BaV2O6 (space group Pbam) (on the lattice of BaNb2O6) was studied in PET-OMat-S+D3(BJ) (machine-learned potential) (remark: without LO-TO splitting), where its top zone-centre optical mode equals 855 cm^-1.
AlGaInAs3 (space group P3m1) was studied in PBEsol (remark: without LO-TO splitting), where its top zone-centre optical mode equals 360 cm^-1.
GaNiPt2 (space group P4/mmm) (+2.25% shear, axes [001] and [100]) was studied in PBEsol (remark: without LO-TO splitting), where its top zone-centre optical mode equals 238 cm^-1.
Within PBEsol, Ni6Ru3WMo2 (space group C2/m) (ε_biax = -1.2% in the (001) plane) (remark: without LO-TO splitting) is found to have a top zone-centre optical mode of 272 cm^-1.
Ga3InP4 (space group R3m) was studied in PBEsol (remark: without LO-TO splitting), where its top zone-centre optical mode equals 378 cm^-1.
RuSi (ruthenium monosilicide) (space group Pnma) was studied in SevenNet-l3i5 (machine-learned potential) (remark: without LO-TO splitting), where its top zone-centre optical mode equals 407 cm^-1.
Within GFN1-xTB (tight binding), Cu7P (space group Fm-3m) (remark: without LO-TO splitting) is found to have a top zone-centre optical mode of 178 cm^-1.
Ti2Zn3Ga (space group Pmm2) was studied in PBEsol (remark: without LO-TO splitting), where its top zone-centre optical mode equals 284 cm^-1.
MoP (molybdenum monophosphide) (space group P-6m2) was studied in LDA (remark: without LO-TO splitting), where its top zone-centre optical mode equals 416 cm^-1. When it is measured, the highest zone-centre phonon is 409 cm⁻¹ (single crystal, Raman at room temperature).
Within BEEF-vdW, Al2Rh3Mo (space group P4/mmm) (remark: without LO-TO splitting) is found to have a top zone-centre optical mode of 368 cm^-1.
TaZrK2O6 (space group Fm-3m) was studied in SevenNet-l3i5 (machine-learned potential) (remark: without LO-TO splitting), where its top zone-centre optical mode equals 848 cm^-1.
Within PBEsol, MnAgZnIn (space group P4mm) (-2.25% uniaxial strain along [110], other dimensions held) (remark: doubtful: it relaxed to a cell whose proportions differ from the given one's by over 8%; without LO-TO splitting) is found to have a top zone-centre optical mode of 229 cm^-1.
Within r²SCAN, chalcostibite copper antimony disulphide (P = 6 GPa) (remark: without LO-TO splitting) is found to have a top zone-centre optical mode of 379 cm^-1. As measured, CuSbS2 (chalcostibite, Pnma) has a highest zone-centre phonon of 335 cm⁻¹ (film, Raman).
Within MACE-MPA-0 (machine-learned potential), ilmenite-type calcium metastannate (ε_[11-20] = -2%, uniaxial) (remark: without LO-TO splitting) is found to have a top zone-centre optical mode of 587 cm^-1.
wurtzite beryllium telluride was studied in PET-OMat-S (machine-learned potential) (remark: without LO-TO splitting), where its top zone-centre optical mode equals 501 cm^-1. When BeTe (F-43m) is measured, the highest zone-centre phonon is 461 cm⁻¹ (film, Raman scattering).
Within PET-OMAD-S (machine-learned potential), Sn2PbCdS3Se (space group Pm) (with the lattice vectors of PbGeSn2S3Se) (remark: without LO-TO splitting) is found to have a top zone-centre optical mode of 234 cm^-1.
Within LDA, L12 zirconium trialuminide (P = 6 GPa) (remark: without LO-TO splitting) is found to have a top zone-centre optical mode of 360 cm^-1.
Within PBEsol, Pt2MoW (space group Pmm2) (remark: without LO-TO splitting) is found to have a top zone-centre optical mode of 219 cm^-1.
Within HSE06, RhTlRb2F6 (space group Fm-3m) (remark: without LO-TO splitting) is found to have a top zone-centre optical mode of 538 cm^-1.
AlNbN2 (space group I41/amd) was studied in PBEsol (remark: without LO-TO splitting), where its top zone-centre optical mode equals 678 cm^-1.
Sn4Se3Te (space group R-3m) (ε_biax = -0.75% in the (0001) plane) was studied in PET-OMat-S (machine-learned potential) (remark: without LO-TO splitting), where its top zone-centre optical mode equals 156 cm^-1.
BiPb2Cd2As3 (space group C2) was studied in PET-MAD-S 1.6 (machine-learned potential) (remark: without LO-TO splitting), where its top zone-centre optical mode equals 196 cm^-1.
CdPo (space group F-43m) was studied in PBEsol (remark: without LO-TO splitting), where its top zone-centre optical mode equals 124 cm^-1.
Within PBEsol, SrMgSeTe (space group R3m) (remark: without LO-TO splitting) is found to have a top zone-centre optical mode of 235 cm^-1.
Within MACE-MPA-0+D3(BJ) (machine-learned potential), cinnabar-type mercury(II) selenide (remark: without LO-TO splitting) is found to have a top zone-centre optical mode of 204 cm^-1. As measured, HgSe (F-43m) has a highest zone-centre phonon of 133 cm⁻¹ (90 K, Raman scattering).
Within PBEsol, Pt5Mn (space group Cmmm) (remark: without LO-TO splitting) is found to have a top zone-centre optical mode of 219 cm^-1.
GaBiO3 (space group Cm) was studied in LDA (remark: doubtful; without LO-TO splitting), where its top zone-centre optical mode equals 639 cm^-1.
rock-salt lead monoselenide (space group Fm-3m) (biaxially strained by +1% in the (110) plane, cell otherwise fixed) was studied in rVV10 (remark: without LO-TO splitting), where its top zone-centre optical mode equals 36 cm^-1. When unstrained PbSe (Fm-3m) is measured, the zone-centre TO phonon is 44 cm⁻¹ (300 K).
Al3BP3As (space group Pmm2) (ε_biax = -1.5% in the (001) plane) was studied in r²SCAN (remark: without LO-TO splitting), where its top zone-centre optical mode equals 648 cm^-1.
Hg4SnSe5 (space group I-4) (with the lattice vectors of SnCd4Se5) was studied in MACE-MPA-0 (machine-learned potential) (remark: without LO-TO splitting), where its top zone-centre optical mode equals 148 cm^-1.
Within r²SCAN, C15 Cr2Ta (biaxially strained by +2.25% in the (111) plane, cell otherwise fixed) (remark: without LO-TO splitting) is found to have a top zone-centre optical mode of 382 cm^-1.
Ta2TiCN2 (space group P-3m1) was studied in HSEsol (remark: without LO-TO splitting), where its top zone-centre optical mode equals 715 cm^-1.